Simulation summary

Mo₄Se₃S₅ in Cm | r2SCAN+D3(BJ) | direction-averaged hole mass m_h (harmonic mean): 0.806 m0
sulvanite copper niobium sulfide in P4̄3m | PBEsol | direction-averaged hole mass m_h (harmonic mean): 0.751 m0
Mg₂CdZn₅Se₈ in R3m, biaxially strained by -2% in the (0001) plane | PBE | strain component in the direction normal to (0001): 1.352 %
L12 TaIr₃ in Pm3̄m | r2SCAN | elastic tensor component C44: 271.2 GPa | ν (Hill average): 0.235 | longitudinal wave velocity of the polycrystalline aggregate: 5.559 km/s | aggregate shear-wave velocity V_S: 3.271 km/s | Debye temperature from elastic constants: 438.8 K
PtSeTe in P3m1, 3 GPa | PBE+D3(BJ) | atomic volume: 20.9 A^3/atom
Ba₂SrHf₃O₉ in Cmmm | PBEsol | ΔE_f: -3.50 eV atom⁻¹
Sr₃HfTiO₇ in I4mm, ε_[100] = +2.4%, uniaxial | PBEsol | total energy per atom referenced to zero strain: 5.947 meV/atom | σ_uniaxial (tensile > 0): 5.811 GPa
Zr₆Fe₇Al₁₆ in Fm3̄m | PBE | maximum site-projected spin moment: 1.390 μB
Ni₃Au₃Sn₂ in Pm | WC (remark: doubtful: it includes the strain energy of another functional's geometry) | ΔE_f: -0.07 eV atom⁻¹
BaInAlO₄ in R3m | MACE-MPA-0 (machine-learned potential) | lowest ω_opt(Γ) (< 0 if imaginary): 53.56 cm^-1
ZnCuRh4O8 in F-43m | MACE-MPA-0 (machine-learned potential) | ΔE_f: -0.94 eV atom⁻¹
BaPdF₄ in I4/mcm | PBE | atomic volume: 18.1 A^3/atom
Hg₅S₃SeTe in R3m | Stillinger-Weber (force field) | elastic tensor component C44: 18.13 GPa
TiAl₁₂ in Im3̄ | PBEsol (remark: without LO-TO splitting) | ω_max(Γ): 323 cm^-1
MnCoNi₆ in R3̄m | PBEsol | total magnetic moment per atom: 1.00 μ_B/atom
WTi₃O₈ in C222, biaxially strained by -1.5% in the (010) plane | PBEsol | lattice parameter a: 5.358 angstrom | unit-cell edge length b: 9.735 angstrom | cell parameter along the c axis: 5.361 angstrom | ρ_calc: 5.409 g/cm³ | avg. NN distance r_NN: 1.931 angstrom | d_min(O–first shell): 1.909 angstrom
ErHF in F4̄3m, 12 GPa | PBE | total magnetic moment per atom: 0.67 μ_B/atom
Ca₃NCl₃ in Pm3̄m, 0.5 GPa | PBEsol | atomic volume: 21.3 A^3/atom
CrB-type HfAl | r2SCAN | lowest ω_opt(Γ) (< 0 if imaginary): 92.06 cm^-1
Y₂AlN₃ in P3̄m1, 8 GPa | HSE06@PBE | theoretical minimum direct band gap: 2.554 eV
silver bismuth sulphide (AgBiS₂) in R3̄m | PBEsol | theoretical band-gap energy: 0.40 eV; vs experiment: AgBiS2 (alloy, Fm-3m): band gap 0.98 eV (295 K, UV-Vis-NIR absorption)
InAuH₂O₄ in Pm | r2SCAN | average DOS within approximately ±0.2 eV of the Fermi level: 0.284 states/eV per atom
TaRuSi in Ima2, +1% biaxial strain in the (001) plane | r2SCAN | lattice parameter a: 7.335 angstrom | unit-cell edge length b: 11.26 angstrom | cell parameter along the c axis: 6.412 angstrom | ρ_calc: 11.67 g/cm³ | avg. NN distance r_NN: 2.518 angstrom | d_min(Ta–first shell): 2.571 angstrom; vs experiment: TaRuSi (orthorhombic TiFeSi type, Ima2): a = 7.132, b = 11.292, c = 6.547 Å (300 K, powder XRD, on the paper's own axes)
ScTaCl₈ in P2, biaxially strained by +2% in the (001) plane | PET-OMat-S+D3(BJ) (machine-learned potential) | total energy per atom referenced to zero strain: 2.193 meV/atom | mean in-plane stress σ_∥ (positive = tensile): 0.631 GPa
W₂MoO₉ in Cmmm | LAK (remark: doubtful: it includes the strain energy of another functional's geometry) | ΔE_f: -2.25 eV atom⁻¹
Sr₂FeCuO₆ in Fm3̄m, ε_[111] = +1.2%, uniaxial | PBEsol | atomic volume: 11.1 A^3/atom
CoMg5O6 in P3m1 | PBEsol | maximum site-projected spin moment: 2.510 μB
Ba3Sc2O5F2 in I4/mmm | PBEsol | ΔE_f: -3.44 eV atom⁻¹
Co in Im-3m | PET-OMat-S (machine-learned potential) | atomic volume: 11.0 A^3/atom; vs experiment: Co (Fm-3m): volume 11.13 Å³/atom (291 K, diffraction)
zincblende cadmium monoxide, biaxially strained by +1% in the (110) plane | PBE | total energy per atom referenced to zero strain: 1.104 meV/atom | mean in-plane stress σ_∥ (positive = tensile): 1.103 GPa
germanium (Ge) in Ia3̄ | PBEsol | lattice parameter a: 6.950 angstrom | ρ_calc: 5.749 g/cm³ | avg. NN distance r_NN: 2.460 angstrom | d_min(Ge–first shell): 2.460 angstrom | longest Ge bond length in the first coordination shell: 2.498 angstrom; vs experiment: a = 6.932 Å, density 5846 kg/m³ (δ, cubic, metastable, decompressed from high pressure)
rhombohedral elemental antimony in R3̄m, biaxially strained by -1% in the (0001) plane | LDA | lowest ω_opt(Γ) (< 0 if imaginary): 107.7 cm^-1